Calculated properties

According to SOGGA, L12 VIr3 has a volume per atom of 13.6 Å3/atom. In experiments on VIr3 (Pm-3m), the volume is 13.83 Å³/atom (diffraction).

According to r2SCAN, ScAlTe2 (space group P-3m1, #164) (superlattice, 4/4 stacking) has a volume per atom of 25.9 Å3/atom.

According to PBEsol, La4Au3Ga (space group Pmm2, #25) has a volume per atom of 26.6 Å3/atom.

At the PET-OMAD-S (machine-learned potential) level, ReGaSi (space group P4/nmm, #129) shows a volume per atom of 13.5 Å3/atom.